Calculated properties

CdCl2-type cobalt chloride (space group R3̄m), free-standing 2D crystal, 3-layer stack by r2SCAN+rVV10 -> calculated band gap 1.49 eV; vs experiment: CoCl2 (R-3m): band gap 3.9 eV (film, 1 layer, scanning tunnelling spectroscopy at low temperature)